Calculated properties

δ-AuSn (P63/mmc) by BLYP → formation energy -0.16 eV/atom; vs experiment: formation enthalpy -30.5 kJ/mol (at 273 K, by metal solution calorimetry)
cubic UO2 by rVV10 → formation energy -3.60 eV/atom; vs experiment: formation enthalpy -270 kcal/mol, or -3.9 eV/atom (fluorite)
NaLuS2 (#166) by r2SCANh → formation energy -2.14 eV/atom
α-CuN3 by r2SCAN+D4 → formation energy 0.57 eV/atom; vs experiment: formation enthalpy 281 kJ/mol